DFT results

r2SCAN+D3(BJ) run on tetragonal Ta2Se in P4/nmm, S_Se, sublattice concentration 1/8 finished: lattice constant a = 3.359 Å, lattice constant c = 9.868 Å, mean distance from the doped site to its 5 nearest neighbours = 2.568 Å, change in volume per atom = -1.023 %
GGA-PBEsol run on tetragonal HfTiN2(110) surface in P4/mmm, 4.4 Å slab finished: surface energy = 1.62 J/m²
PBE+D3(BJ) run on willemite-II Si3N4, Ge_Si, sublattice concentration 1/12 (remark: doubtful: it includes the strain energy of another functional's geometry) finished: substitution energy = 2.60 eV
GGA-PBEsol run on tetragonal Zn2BiSbN4 in I-4m2 finished: volume = 12.2 Å³ per atom
GGA-PBE run on tetragonal In5AlP6 in P-4m2, O_P (site 2 of 3), sublattice concentration 1/12 finished: substitution energy = -0.94 eV
GGA-PBEsol run on rock-salt MgS in Fm-3m, neutral O interstitial, 32-atom cell, Mg-rich finished: formation energy = -0.87 eV
r²SCAN run on trigonal TiMo3CN3 in P3m1 finished: density of states within about 0.4 eV of the Fermi level = 0.484 states/eV per atom
PET-OMat-S (machine-learned potential) run on orthorhombic InSb in Pmmn finished: volume = 28.4 Å³ per atom; vs experiment: InSb (F-43m): volume = 33.98 Å³/atom (diffraction)